Calculated properties

Task: estimate the r2SCAN meta-GGA result for LaBi2O4Br (space group P4/mmm).
Answer: minimum optical phonon frequency ω_min at the Γ point (imaginary modes negative) 53.08 cm⁻¹, average κL at room temperature 5.369 W/m-K, phonon thermal conductivity κph in the plane normal to c at room temperature 7.510 W/m-K and κl,avg (300 K, no isotope scattering) 5.387 W/m-K

Q: What does r2SCAN+SOC give for rhombohedral Pb4HgSSe4 (space group R3m)?
A: The formation energy is -0.4 eV per atom.

Q: What does vdW-DF-cx give for rock-salt CaTe (space group Fm-3m) (+4.5% biaxial strain in the (110) plane)?
A: The strain energy is 29.19 meV atom⁻¹ and the mean biaxial stress (tension positive) is 3.117 GPa.

Q: What does r2SCAN meta-GGA give for trigonal SiC (space group P3m1) (-1.5% uniaxial strain along [11-20])?
A: The strain energy is 3.722 meV atom⁻¹ and the uniaxial stress (+ tensile, − compressive) is -7.773 GPa.

Task: estimate the PET-OMat-S (machine-learned potential) result for tetragonal Os6AlSi (space group P4/mmm).
Answer: volume 14 Å3/atom

Q: What does PBEsol on HSE06 bands + spin-orbit coupling give for trigonal GaAl2P3 (space group P3m1)?
A: The orientation-averaged electron mobility at room temperature is 435.7 cm²/(V s), the μe in the basal plane at room temperature is 432.8 cm²/(V s), the electron mobility along the c axis at room temperature is 441.6 cm²/(V s), the orientation-averaged mobility of holes at room temperature is 132.5 cm²/(V s), the hole mobility in the ab plane at room temperature is 156.5 cm²/(V s) and the c-axis hole mobility at room temperature is 84.46 cm²/(V s).

Task: estimate the revTPSS result for tetragonal AlSc3Ru2 (space group P4/mmm) (on the lattice of MgSc3Ru2).
Answer: DOS within ~0.2 eV of EF 0.531 states/eV per atom

Q: What does DFT (PBEsol) give for tetragonal CaLaSe2 (space group P4/mmm)?
A: The volume is 26 Å3/atom.

Task: estimate the DFT-LDA result for tetragonal CdAg5 (space group P4/mmm) (remark: doubtful: it includes the strain energy of another functional's geometry).
Answer: formation energy 0.0 eV per atom

Task: estimate the DFT-LDA result for orthorhombic BeZn2S3 (space group Imm2).
Answer: calculated minimum direct band gap 2.958 eV

Q: What does GAM give for MnGaGe (space group P4/nmm) (+1.5% shear strain between [110] and [001])?
A: The net spin moment is 1.0 μB/atom.
As measured, unstrained MnGaGe (Cu2Sb type, P4/nmm) has a saturation moment per atom of 0.553 μB.

Task: estimate the DFT (PBEsol) result for triclinic Sc3In3SnGe2Al3 (space group P-1).
Answer: DOS within ~0.4 eV of EF 0.418 states/eV per atom, Voigt–Reuss–Hill shear modulus 37.21 GPa, aggregate Young's modulus Y (VRH) 96.41 GPa, highest Γ-point phonon frequency of the simulation cell 263.2 cm⁻¹, mixing energy relative to ScInSnAl and ScInGeAl in the Pmmm structure 6.056 meV atom⁻¹ and ν_VRH 0.295

Task: estimate the AM05 result for orthorhombic Mn2Co3Ga (space group Cmmm).
Answer: DOS within ~0.2 eV of EF 0.580 states/eV per atom, spin polarization near the Fermi level 64.71 % and largest local spin magnetic moment μ_spin 2.765 μ_B

Q: What does HSE12s give for AgNi7 (space group P4/mmm) (on the lattice of AgCu7)?
A: The calculated band gap is 0.0 eV.

Q: What does DFT (PBEsol) give for cubic Sn6SiO8 (space group F-43m) (remark: doubtful: the cells may differ in a second way, such as a distortion that only some of them made, so their differences needn't come from the stated change)?
A: The static refractive index n(0) averaged over directions is 2.391.

Task: estimate the SevenNet-l3i5 (machine-learned potential) result for rhombohedral MgY2GeO6 (space group R-3) (remark: without LO-TO splitting).
Answer: top zone-centre optical mode 687 cm⁻¹

Task: estimate the PET-OMat-S (machine-learned potential) result for rhombohedral TlScTe2 (space group R3m).
Answer: C44 18.21 GPa, ν_VRH 0.271, longitudinal sound velocity vl (polycrystalline) 2.919 km/s, transverse wave speed cT in a polycrystalline solid 1.636 km/s and Debye temperature from elastic constants 170.1 K

Q: What does evGW0@r2SCAN give for tetragonal SiS2 (space group I-42d) (+0.8% biaxial strain in the (001) plane)?
A: The calculated band gap is 4.9 eV.

Q: What does HSE06 hybrid DFT give for θ-Ni2Si (space group P63/mmc)?
A: The calculated band gap is 0.0 eV.
Measurements on Ni2Si (Pnma) find a band gap of 0 eV (metallic, no gap).

Task: estimate the DFT (PBEsol) result for rhombohedral ordered AlP0.6As0.4 (space group R3m).
Answer: minimum optical phonon frequency ω_min at the Γ point (imaginary modes negative) 58.09 cm⁻¹

Q: What does HSE06 hybrid DFT give for orthorhombic TaTiSi4 (space group Amm2) (remark: doubtful: it includes the strain energy of another functional's geometry)?
A: The formation energy is -0.5 eV per atom.

Q: What does PBEsol+DMFT give for K2RuClBr5 (space group I4mm)?
A: The max. long-lived d moment (PM state) is 1.723 μ_B and the maximum short-time (τ = 0) d-shell moment is 2.124 μ_B.

Q: What does r2SCAN meta-GGA give for orthorhombic Mg2Rh3In (space group Cmmm) (-2.25% uniaxial strain along [100], other dimensions held) (remark: without LO-TO splitting)?
A: The top zone-centre optical mode is 325 cm⁻¹.

Task: estimate the WC result for LaTi2InC (space group P4/mmm) (remark: doubtful: it includes the strain energy of another functional's geometry).
Answer: formation energy -0.2 eV per atom

Task: estimate the r2SCAN meta-GGA result for triclinic Ag2CdZn3AlGaS8 (space group P1).
Answer: formation energy -0.9 eV per atom

Q: What does DFT-LDA give for hexagonal HfCuSn (space group P63mc) (+2% uniaxial strain along [1-100], other dimensions held)?
A: The DOS within ~0.2 eV of EF is 0.390 states/eV per atom.

Q: What does MACE-MPA-0 (machine-learned potential) give for hexagonal K2AgAuTe2 (space group P-6m2)?
A: The Voigt–Reuss–Hill shear modulus is 12.12 GPa, the aggregate Young's modulus Y (VRH) is 31.01 GPa, the C11 is 70.14 GPa, the C12 is 36.83 GPa, the C13 is 5.80 GPa and the C33 is 22.21 GPa.

Task: estimate the LAK result for tetragonal YNi2Ge2 (space group I4/mmm).
Answer: DOS within ~0.2 eV of EF 0.666 states/eV per atom

Q: What does HSE06 hybrid DFT give for orthorhombic MnFe2Ga3 (space group Cmmm)?
A: The formation energy is -0.2 eV per atom.

Task: estimate the DFT (PBEsol) result for trigonal In3Al2GaSb6 (space group P31m) (-0.75% biaxial strain in the (0001) plane) (remark: without LO-TO splitting).
Answer: top zone-centre optical mode 300 cm⁻¹

Q: What does PBEsol+DMFT give for cubic VInF3 (space group Pm-3m) (-1% biaxial strain in the (111) plane)?
A: The calculated band gap is 2.7 eV.

Q: What does PET-OMAD-S+D3(BJ) (machine-learned potential) give for C2HgN2 (space group I-42d) (at 1 GPa)?
A: The volume is 18 Å3/atom.
Measurements on C2HgN2 (I-42d) at ambient pressure find a volume of 20.90 Å³/atom (diffraction).